Calculated properties

Formula; Symmetry; Method; Volume [Å³ per atom]; observed
Al4GaIn2N8Sc; Cm, No. 8; PET-OMAD-S+D3(BJ) (machine-learned potential); 12; -
Al3Cu4; R-3m, No. 166; DFT-PBEsol; 13; -
PdNi; Pmmn; DFT-PBE; 13; -
ordered Cd0.5Zn0.5Sb2; F222, No. 22; DFT-PBE; 31; -
Li5Sn2; R-3m, No. 166; DFT-PBE; 18; volume 18.37 Å³/atom (diffraction)
In3N7Sc2Y2; Imm2, No. 44; PET-OMat-S (machine-learned potential); 13; -
CdMgO3Zn; Cm, No. 8; MACE-MPA-0 (machine-learned potential); 14; -
Hg4TeS3; P-43m; Stillinger-Weber (force field); 27; -
Bi2InSbTe6; Pm, No. 6; PBE+D3(BJ); 32; -
AlGaInN3; P2_1, No. 4; PET-OMAD-S+D3(BJ) (machine-learned potential); 12; -
C3Hf4N3Nb2; Pm, No. 6; PET-OMat-S (machine-learned potential); 12; -
MoTi; Cmmm, No. 65; DFT-PBE; 16; -